tetragonal TiFe2In [P4/mmm] by DFT-r2SCAN (remark: doubtful) → polycrystalline longitudinal sound velocity 4.975 km/s, polycrystalline shear wave velocity 2.831 km/s, Debye temperature derived from elastic moduli 377.0 K
tetragonal Sr2IrO4 [I4/mmm], under 15 GPa pressure by DFT-r2SCAN → volume per atom 13 Å3/atom [lab value: Sr2IrO4 (I41/acd) at ambient pressure: volume = 13.89 Å³/atom (diffraction)]